First-principles data

[r²SCAN+D4] monoclinic InAl2P3 (010) [Cc], film 5.9 angstroms in thickness: surface energy = 1.06 J/m^2
[hybrid DFT (HSE06)] SrMnSi, (100)-oriented film, thickness ≈ 10 Å, indices referred to the ordered cell, La substituted for the outermost Sr: near-Fermi-level density of states (DOS, window half-width ≈ 0.2 eV) = 0.363 states/eV per atom, degree of spin polarisation around EF = -18.77 %, largest local magnetic moment (spin contribution) = 3.322 μ_B
[DFT (r2SCAN)] monoclinic La2PdGe2 [C2/m]: computed band gap = 0.00 eV
[hybrid DFT (HSE06)] orthorhombic Ta5Ru6Ni (001) [Immm], film 12.8 angstroms in thickness: electron work function = 4.79 eV
[hybrid DFT (HSE06)] Ta2Sn [I4/mmm], (110) surface, 10.0 Å film: computed band gap = 0.00 eV
[hybrid DFT (HSE06)] tetragonal TiNi2Al5 [I4/mmm], neutral He interstitial (He(i)), 32 atoms/cell: near-Fermi-level density of states (DOS, window half-width ≈ 0.4 eV) = 0.244 states/eV per atom
[mBEEF] rhombohedral Mg2ScTaO6 [R3], substitutional Ti on the Sc site (Ti(Sc)), sublattice concentration 1/4 (remark: doubtful: it includes the strain energy of another functional's geometry): energy of substitution = 2.39 eV
[DFT (PBEsol)] monoclinic Ag5SnSe6 [C2/m]: Debye temperature from elastic constants = 200.4 K
[BEEF-vdW] trigonal Al5Si [P31m], substitutional Ge on the Si site (Ge(Si)), sublattice concentration 1/12: near-Fermi-level density of states (DOS, window half-width ≈ 0.4 eV) = 0.431 states/eV per atom
[rVV10] L21 ScCu2Al (110), film 4.3 angstroms in thickness (remark: doubtful: it includes the strain energy of another functional's geometry): surface energy = 1.54 J/m^2
[r²SCAN+rVV10] Ni6Zn8Ga [R-3], (0001) surface, 9.7 Å film: computed band gap = 0.00 eV
[DFT (r2SCAN)] HfZr2NbZn8 [Cm], neutral Zn-on-Zr antisite (next to 1 Hf, 12 Zn and 3 Zr), 36-atom cell: average outward displacement of the defect's nearest neighbors = -0.001 Å, maximum displacement of a host atom from its unrelaxed position = 0.149 Å
[DFT (PBEsol)] monoclinic NbTe4 [C2/c]: cell length a = 9.181 Å, lattice constant b = 9.202 Å, c-axis lattice parameter = 6.781 Å
[DFT (PBEsol)] tetragonal U2N2Te [I4/mmm]: V/N = 18.1 A^3/atom [lab value: volume 19.73 Å³/atom (diffraction)]
[hybrid DFT (HSE06)] tetragonal ZrAg5 [P4/mmm], substitutional Mg on the Ag site (Mg(Ag)) (site 3 of 3), sublattice concentration 1/20: near-Fermi-level density of states (DOS, window half-width ≈ 0.4 eV) = 0.456 states/eV per atom
[hybrid DFT (HSE06)] wolframite-type InVO4 [P2/c], substitutional Ni on the vanadium site (Ni(V)), sublattice concentration 1/4: computed largest gap near EF = 1.337 eV, computed energy of the lowest unoccupied state relative to the highest occupied state = 0.510 eV, cell spin magnetic moment = 1 μ_B, largest local magnetic moment (spin contribution) = 0.385 μ_B